Computed values

## Ta2NbMoP4 [P3m1], +4.5% biaxial strain in the (0001) plane
r2SCAN meta-GGA results
electronic density of states near the Fermi level (within about 0.2 eV): 0.263 states/eV per atom
total energy per atom referenced to zero strain: 55.93 meV atom⁻¹
avg. in-plane stress (+ = tension): 12.32 GPa

## PbHgS2 [No. 160]
rev-vdW-DF2 results
formation energy per atom: -0.27 eV atom⁻¹

## Ge5Si [No. 44], biaxial ε_∥ = +1.5%, (001) plane
HSE06@PBE results
calculated electronic band gap: 0.69 eV

## WMo2S4Se2 [No. 8], -0.75% [010] uniaxial strain
GFN1-xTB (tight binding) results
calculated direct gap E_g,dir: 1.945 eV

## BaPbTi2O6 [Pmm2], +3% biaxial strain in the (100) plane
DFT (PBE) results
remark: doubtful
hole effective mass (harmonic mean over directions): 1.485 m₀

## ReSSe, isolated sheet, in the WSSe lattice
DFT (PBEsol) results
remark: doubtful
work function φ: 4.22 eV

## 2H-tungsten(IV) selenide, biaxial ε_∥ = +0.75%, (0001) plane
DFT-LDA results
hole effective mass (harmonic mean over directions): 0.777 m₀
measured: WSe2 (monolayer, P63/mmc): hole mass 0.45 m_e (monolayer, temperature dependence of Shubnikov-de Haas oscillation amplitude)

## TiCoCu2 [No. 47]
DFT (PBE) results
largest Co–ligand distance in the first coordination shell: 2.636 Å

## pentafluorophosphorane [No. 194]
r2SCAN+D3(BJ) results
remark: doubtful
atomic volume: 12.4 Å^3/atom

## Cd4SSeTe2 [No. 6], under an applied pressure of 1.5 GPa
HSE06@PBE results
calculated direct gap E_g,dir: 1.092 eV

## trigonal Ge2Bi2Te5, biaxial ε_∥ = -1%, (0001) plane
rev-vdW-DF2 results
atomic volume: 30.9 Å^3/atom

## LiNaClBr [No. 160], biaxial ε_∥ = -1.5%, (0001) plane
PET-OMat-S (machine-learned potential) results
atomic volume: 21.6 Å^3/atom

## Zn2InScO5 [P63/mmc], on the lattice of Zn2InGaO5
DFT (PBEsol) results
calculated electronic band gap: 1.80 eV

## Bi2CoFeO6 [No. 146]
MACE-MPA-0 (machine-learned potential) results
remark: without LO-TO splitting
highest Γ-point phonon frequency: 418 cm⁻¹

## HfNiSi4 [R-3m]
DFT (PBEsol) results
calculated electronic band gap: 0.00 eV

## Zr3SnO8 [No. 121]
DFT (PBE) results
atomic volume: 11.7 Å^3/atom